crystal	symmetry	lab value	theory	volume [Å³/atom]
Na2ZnNb4O8	R-3m	-	HSE06	11.3
PtP2S6	C2	-	r2SCAN+rVV10	20.7
CaP3NOF18	P1	-	r2SCAN+rVV10	12.6
Zn3H2I4	Fdd2	-	HSE06	37.3
ScHf3N4	Pm-3m	-	r2SCAN	11.5
CuZn2(AsO4)2	P-1	volume = 12.06 Å³/atom (diffraction)	r2SCAN+U	12.0
Sc4MgB4N3	P-3m1	-	r2SCAN	10.6
NiPdO2	R-3m	-	r2SCAN	10.7
BeB4	I4/m	-	r2SCAN	6.2
Ti2Ge	I4/mmm	-	r2SCAN	16.3
BaYMnH6	F-43m	-	HSEsol	10.7
La2CuSiSe	P63/mmc	-	r2SCAN	24.3